Calculated properties

crystal & symmetry & system & method & remark & result & observed \\
\hline
Ga4PAs3 & Amm2 & - & DFT-r2SCAN & - & incompressibility 76 GPa & - \\
antifluorite dimagnesium carbide & - & - & DFT-HSE06 & - & V/N 13.2 Å3/atom & - \\
carbon tetrafluoride phase II & - & at 1 gigapascals & HSE06+BSE & - & electron–hole binding energy of the lowest direct excitonic state 3.374 eV; energy of the first bright exciton 9.787 eV; BSE refractive index at 589 nm 1.366 & - \\
Co2 Fe5 Mn1 & I4/mmm, #139 & - & DFT-PBEsol & - & total magnetic moment per atom 2.12 μB per atom & - \\
AgLaO2 & R-3m & - & DFT-r2SCAN & - & Voigt–Reuss–Hill shear modulus 23.06 GPa; E$_{Hill}$ 64.23 GPa; elastic tensor component C$_{11}$ 151.2 GPa; elastic tensor component C$_{12}$ 63.75 GPa; elastic tensor component C$_{13}$ 70.20 GPa & - \\
Y2Au2ZnHg2 & P-1 & P-1 order with 25% unlike pairs & DFT-HSE06 & doubtful: it includes the strain energy of another functional's geometry & total energy with respect to the Cm-ordered phase 13.71 meV per atom & - \\
Al4 Cu1 Mn3 & Pmmm, #47 & (001) plane strained biaxially by +2.4%, remaining dimensions unchanged & SevenNet-l3i5 (machine-learned potential) & - & strain-induced change in total energy 13.58 meV per atom; average in-plane normal stress (+ tensile, − compressive) 6.544 GPa & - \\
S1 Se2 Sn6 Te3 & C2/m, #12 & - & PET-MAD-S 1.6 (machine-learned potential) & - & V/N 29.4 Å3/atom & - \\
C$_{4}$H$_{8}$N$_{2}$O$_{2}$Se & P$\bar{1}$, #2 & at 1.5 gigapascals & r2SCAN+D3(BJ)-ATM & doubtful & average electron effective mass 3.68 mₑ & - \\
PtGe4 & P3121 & - & DFT-PBEsol & without LO-TO splitting & highest-frequency Γ mode without LO–TO splitting 230 cm⁻¹ & - \\
Cr1 Mo6 Nb1 & Cmmm, #65 & - & DFT-r2SCAN & - & incompressibility 256 GPa & - \\
NiTi austenite & - & at 16 gigapascals & MEAM (force field) & - & V/N 12.2 Å3/atom & NiTi (P21/m) at ambient pressure: volume 13.68 Å³/atom (diffraction) \\
Hf3 Pd5 & P4/mmm, #123 & - & BEEF-vdW & - & incompressibility 151 GPa & - \\
Fe7InCN & F-43m & - & PBEsol+DMFT & - & long-time d-shell moment in the paramagnet (maximum over sites) 2.712 μ_B; highest instantaneous on-site magnetic moment of the d electrons 2.891 μ_B & - \\
Fe2 Ni1 Pd1 Sn4 Ta4 & I$\bar{4}$, #82 & - & DFT-r2SCAN & - & average electron effective mass 0.86 mₑ & - \\
Gd1 Pd2 Si2 & I4/mmm, #139 & uniaxial [001] strain of -1.5% & DFT-HSE06 & - & total magnetic moment per atom 1.41 μB per atom & - \\